With MACE-MPA-0+D3(BJ) (machine-learned potential), we obtain for Pb2GaTaN4 [P4mm] (remark: without LO-TO splitting) a top zone-centre optical mode of 669 cm⁻¹. With PET-OMat-S (machine-learned potential), we obtain for Al5Co2MnPtIr [Pm] (remark: without LO-TO splitting) a top zone-centre optical mode of 396 cm⁻¹. With LAK, we obtain for NbP [I4_1md] (remark: without LO-TO splitting) a top zone-centre optical mode of 381 cm⁻¹. Experimentally, NbP (I41md) has a highest zone-centre phonon of 391 cm⁻¹ (single crystal, Raman at room temperature). With PET-MAD-S 1.6 (machine-learned potential), we obtain for TaNbC2 [R-3m] (+3% biaxial strain in the (0001) plane) (remark: without LO-TO splitting) a top zone-centre optical mode of 624 cm⁻¹. Calculations on Mn3S4 [Fd-3m] with PET-OMat-S (machine-learned potential) (remark: not the ground state; without LO-TO splitting) yield a top zone-centre optical mode of 334 cm⁻¹. Calculations on HfTiCN [P4/mmm] with PBEsol (remark: without LO-TO splitting) yield a top zone-centre optical mode of 649 cm⁻¹. Calculations on SrPbZr2O6 [Pmm2] with PBE (remark: without LO-TO splitting) yield a top zone-centre optical mode of 709 cm⁻¹. With SevenNet-l3i5 (machine-learned potential), we obtain for MnCoPd3Fe3 [P-4m2] (remark: without LO-TO splitting) a top zone-centre optical mode of 264 cm⁻¹.